| crystal | space group | system | experiment | method | remark | highest Γ-point phonon frequency [cm-1] |
|---|---|---|---|---|---|---|
| hexagonal gallium telluride | - | uniaxially strained by -1.2% along [1-100] | GaTe (P63/mmc): highest zone-centre phonon = 287 cm⁻¹ (by Raman spectroscopy, on a film) | rVV10 | without LO-TO splitting | 267 |
| orthorhombic Zr$_{2}$MgIn | Pmmm, orthorhombic | - | - | HSE06 | without LO-TO splitting | 251 |
| trigonal In$_{4}$Bi | P-3m1, trigonal | - | - | r²SCAN | without LO-TO splitting | 112 |
| KAgF6 | R-3m | at 1.5 GPa | - | PBEsol | without LO-TO splitting | 623 |
| tetragonal Ba$_{2}$Ta$_{2}$Se$_{2}$OF$_{2}$ | I4/mmm, tetragonal | - | - | MACE-MPA-0 (machine-learned potential) | without LO-TO splitting | 388 |
| monoclinic tungsten trioxide | P2$_{1}$/c, monoclinic | under uniaxial strain of +3% in the [010] direction, other dimensions fixed | - | PET-MAD-S 1.6 (machine-learned potential) | without LO-TO splitting | 1031 |
| D022 VNi$_{3}$ | - | uniaxially strained by -0.8% along [001] | - | r²SCAN | without LO-TO splitting | 277 |
| rhombohedral K$_{3}$AuSeS | R3c, rhombohedral | - | - | PBEsol | without LO-TO splitting | 343 |
| trigonal SnSeTe | P-3m1, trigonal | lattice fixed to that of TiSeTe | - | r²SCAN+rVV10 | without LO-TO splitting | 264 |
| monoclinic CdZn$_{2}$Te$_{3}$ | Cc, monoclinic | (001) biaxial strain, ε$_{∥}$ = +1.5%, ε$_{⊥}$ = 0 | - | r²SCAN | without LO-TO splitting | 168 |
| orthorhombic Hf$_{3}$Ti$_{2}$In | Cmmm, orthorhombic | pressurized to 1.5 GPa | - | PET-MAD-S 1.6 (machine-learned potential) | without LO-TO splitting | 216 |
| monoclinic Be$_{2}$Zn$_{2}$SeS$_{3}$ | C2, monoclinic | - | - | PET-OMAD-S (machine-learned potential) | without LO-TO splitting | 555 |